Compound; Symmetry; System; Theory; Remark; Result; observed
2H-copper(I) aluminate; P63/mmc; under 12 GPa; HSE; -; computed band-gap energy 3.77 eV; -
B19 nickel titanium; -; -; HSE; -; computed band-gap energy 0.00 eV; TiNi (phase not stated): band gap = 0 eV (metallic, no gap)
Ga2Te3; I41md; -; HISS; -; computed lowest direct bandgap 2.087 eV; -
KLi2PS4; I-42m; -; r²SCAN; -; "D_calc 2.055 g/cm^3; nearest-neighbor distance averaged over all atoms 2.306 Å; unit cell dimension a 6.497 Å; c 8.123 Å; average nearest-neighbor distance at the 4-coordinate P site 2.052 Å"; -
Ag3Cu; I4/mmm; -; EAM (force field); -; "modulus of rigidity (Hill average) 35.78 GPa; Young's modulus (Voigt–Reuss–Hill average) 97.46 GPa; C11 142.0 GPa; C12 108.6 GPa; C13 103.5 GPa; C33 144.2 GPa"; -
ZrPt2S6; C2/m; -; HSE06+D3(BJ); -; computed band-gap energy 1.64 eV; -
BaLaNi2Sb2; P-3m1; -; SevenNet-l3i5 (machine-learned potential); -; "C44 21.97 GPa; ν_H 0.344; polycrystalline longitudinal elastic wave velocity v_l 3.651 km/s; shear sound speed (polycrystalline) 1.782 km/s; Debye temperature (elastic) 201.7 K"; -
Sc2O; P-3m1; -; SevenNet-l3i5 (machine-learned potential); -; E_form -1.90 eV per atom; -
CuIn2AsTe2; I-4m2; -; PET-OMAD-S (machine-learned potential); -; E_form -0.21 eV per atom; -
ScAlIn; F-43m; -; WC; -; E_form -0.16 eV per atom; -
AgZn2GaSe4; I-42m; -2.4% uniaxial strain along [110]; Hartree-Fock; without LO-TO splitting; top zone-centre optical mode 256 cm⁻¹; -
Cu2NiSiO4; P2/m; -0.8% uniaxial strain along [001]; MACE-MPA-0 (machine-learned potential); -; lowest optical phonon frequency at Γ (imaginary shown as negative) 100.4 cm⁻¹; -
LaNiZnGa2; I-4m2; -; HSEsol; -; computed band-gap energy 0.00 eV; -
Cd3ZnS2Te2; P3m1; under 3 GPa; GGA-PBEsol; without LO-TO splitting; top zone-centre optical mode 322 cm⁻¹; -
TaTiSi; Fmmm; -; GGA-PBEsol; -; "lowest optical phonon frequency at Γ (imaginary shown as negative) 122.9 cm⁻¹; electron-phonon coupling constant λ 0.339; electronic mean free path ℓ at 300 K 5.093 nm"; -
Bi2OS2; Ibam; -; mBEEF; -; V/N 22.5 Å^3/atom; -
ReMoS3Te; P3m1; -; rVV10; -; "DOS within ~0.2 eV of E_F 0.409 states/eV per atom; modulus of rigidity (Hill average) 30.04 GPa; Young's modulus (Voigt–Reuss–Hill average) 75.80 GPa; C11 164.8 GPa; C12 34.35 GPa; C13 20.92 GPa"; -
V6Mo3ZnRu2; Immm; -; MACE-MPA-0 (machine-learned potential); -; "modulus of rigidity (Hill average) 85.90 GPa; Young's modulus (Voigt–Reuss–Hill average) 230.7 GPa; ν_H 0.343; polycrystalline longitudinal elastic wave velocity v_l 6.503 km/s; shear sound speed (polycrystalline) 3.183 km/s; Debye temperature (elastic) 441.1 K"; -
ferroelectric LN; -; -; PET-OMat-S (machine-learned potential); -; V/N 11.1 Å^3/atom; volume = 10.63 Å³/atom (293 K, diffraction)
RbLi2Bi; Fm-3m; -; GGA-PBEsol; -; "C44 3.78 GPa; ν_H 0.330; polycrystalline longitudinal elastic wave velocity v_l 2.607 km/s; shear sound speed (polycrystalline) 1.315 km/s; Debye temperature (elastic) 148.3 K"; -
manganese gallium selenide; I-4; -; mBJ; -; net spin moment 0.71 μB/atom; -
In3Ga2Al2As7; R3m; -; PET-OMAD-S+D3(BJ) (machine-learned potential); -; "C44 24.92 GPa; ν_H 0.303; empirical Vickers hardness estimate 4.401 GPa; polycrystalline longitudinal elastic wave velocity v_l 4.459 km/s; shear sound speed (polycrystalline) 2.371 km/s; Debye temperature (elastic) 272.3 K"; -
Hf2AlSi2; C2/m; -; HSE; -; computed band-gap energy 0.00 eV; -
V3Cu2; I4/mmm; -; r²SCAN; -; "unit cell dimension a 3.011 Å; c 13.84 Å; D_calc 7.411 g/cm^3; nearest-neighbor distance averaged over all atoms 2.517 Å; smallest first-neighbour distance of vanadium 2.541 Å; maximum first-shell V–neighbour separation r_max 3.011 Å"; -
Cr2Pt; Fd-3m; -; AM05; -; E_form -0.06 eV per atom; -
hexagonal diamond silicon; -; -; HLE16; -; computed band-gap energy 1.37 eV; band gap = 1.2 eV (4-layer polytype, optical transmission)
Mg2NiPd; Fm-3m; on the lattice of Mg2NiCu; LDA; -; "DOS within ~0.2 eV of E_F 0.496 states/eV per atom; ⟨v_F⟩ 5.903 10⁵ m/s; max. atomic spin moment m_s 0.000 Bohr magnetons"; -
K2CaPbO4; P2/m; -; GGA-PBEsol; -; "directional harmonic mean hole mass ⟨1/m_h*⟩⁻¹ 1.625 m₀; modulus of rigidity (Hill average) 43.61 GPa; Young's modulus (Voigt–Reuss–Hill average) 109.7 GPa; ν_H 0.257; polycrystalline longitudinal elastic wave velocity v_l 5.069 km/s"; -
AlNiP; P4/nmm; -; PET-OMat-S (machine-learned potential); -; "modulus of rigidity (Hill average) 39.11 GPa; Young's modulus (Voigt–Reuss–Hill average) 105.7 GPa; C11 179.3 GPa; C12 43.96 GPa; C13 101.5 GPa; C33 275.7 GPa"; -
Ti3VC2P2; P3m1; -; HSE12; -; computed band-gap energy 0.00 eV; -
Ti4IrAg; P4/mmm; under 2 GPa; PBEsol+SOC; -; DOS within ~0.2 eV of E_F 0.543 states/eV per atom; -
Ca3Ag2Cu; Cmmm; -; LDA; -; DOS within ~0.2 eV of E_F 0.716 states/eV per atom; -